Crystal, Symmetry, System, Theory, Remark, Result, experiment
ordered TaTe₁.₅Se₀.₅, -, 2D form, DFT (LDA), doubtful: it includes the strain energy of another functional's geometry, formation energy -0.4 eV/atom, -
B2 AuTi, Pm-3m, -, PET-OMat-S (machine-learned potential), -, volume 17 Å³/atom, volume 17.23 Å³/atom (diffraction)
Pb₅C₄Ge, #156, -, rev-vdW-DF2, -, density of states within about 0.2 eV of the Fermi level 0.221 states/eV per atom, -
stishovite (SiO2), P42/mnm, -, DFT-PBEsol, -, mean electronic relative permittivity 3.457; long-wavelength refractive index (mean over directions) 1.859; birefringence (extraordinary less ordinary index) 0.048, "refractive index 1.81 (stishovite, single value), size of the birefringence 0.027 (stishovite, at 589 nm, uniaxial positive); SiO2 (amorphous): electronic permittivity 2.13 (293 K, square of refractive index)"
L10 AuAg, P4/mmm, "+1% biaxial strain in the (100) plane, other dimensions held", EAM (force field), -, "energy relative to the unstrained cell 2.975 meV/atom; mean in-plane stress, positive in tension 2.752 GPa", -
O3-type CrNaO₂, -, "-3% strain along [11̄00], no Poisson relaxation", MACE-MPA-0+D3(BJ) (machine-learned potential), not the ground state, "energy relative to the unstrained cell 8.479 meV/atom; uniaxial stress, positive in tension -8.827 GPa", -
Zn₃CdMg₂O₆, #156, under biaxial strain of -2.4% in the (112̄0) plane, PET-OMat-S (machine-learned potential), -, volume 10 Å³/atom, -
ilmenite-type BiAgO₃, -, under biaxial strain of -2.4% in the (0001) plane, RPBE, doubtful, density of states within about 0.2 eV of the Fermi level 0.193 states/eV per atom, -
ordered GaP₀.₅As₀.₅, #216, -, DFT-HSE06, -, calculated smallest direct gap 1.863 eV, "GaP0.5As0.5 (alloy, F-43m): smallest direct gap 2.04 eV (polycrystal, 1e+17 carriers per cm³, 300 K, electroreflectance)"
wurtzite CdTe, #186, under biaxial strain of -1% in the (0001) plane, SevenNet-0 (machine-learned potential), -, volume 36 Å³/atom, unstrained CdTe (F-43m): volume 34.01 Å³/atom (diffraction)
In2SeS, P-3m1, -, PET-MAD-S 1.6+D3(BJ) (machine-learned potential), -, bulk modulus 32 GPa, -
Al3As2Sb, C2221, -, SevenNet-l3i5 (machine-learned potential), -, formation energy -0.4 eV/atom, -
spinel In₂ZnO₄, -, +2% uniaxial deformation along [110], DFT-PBEsol, doubtful, hole mass (harmonic mean over directions) 1.545 m_e, -
orthorhombic perovskite ZrSrO₃, #62, -, DFT (LDA), -, calculated smallest direct gap 3.738 eV, -
CdZnO2, P3m1, -1% biaxial strain in the (0001) plane, SevenNet-0 (machine-learned potential), -, "energy relative to the unstrained cell 1.306 meV/atom; mean in-plane stress, positive in tension -1.446 GPa", -
PbSi, #156, -, DFT-PBEsol, -, calculated band gap 0.0 eV, -
Cs2SnI6, Fm-3m, "+2% uniaxial strain along [001], other dimensions held", PET-OMAD-S+D3(BJ) (machine-learned potential), -, "energy relative to the unstrained cell 1.246 meV/atom; uniaxial stress, positive in tension 0.501 GPa", -
IrLi₈O₆, #148, pressure: 2.5 GPa, DFT-PBEsol, -, magnetic moment 0.1 μB/atom, -
NiCoSi₂, #31, -, DFT-PBE, -, volume 12 Å³/atom, -
Cu₄S₂SeTe, #156, -, DFT-PBE, -, density of states within about 0.2 eV of the Fermi level 0.700 states/eV per atom, -
SnCoNb half-Heusler, -, under biaxial strain of +0.75% in the (001) plane, DFT-PBEsol, -, volume 17 Å³/atom, unstrained SnCoNb (F-43m): volume 17.57 Å³/atom (diffraction)
Ca2FeO3Cl, -, "sheet, +1% biaxial strain in its plane", PW91, -, magnetic moment 0.6 μB/atom, -
GeBi₂Te₄, -, "2D form, uniaxial Δa/a_0 = +2% at fixed transverse dimensions, with a the shortest lattice vector", DFT-HSE06, -, electron affinity 4.2 eV, -
ordered In₀.₂₅Al₀.₇₅N, #156, "-3.6% strain along [0001], no Poisson relaxation", PET-OMat-S (machine-learned potential), -, "energy relative to the unstrained cell 16.45 meV/atom; uniaxial stress, positive in tension -12.19 GPa", -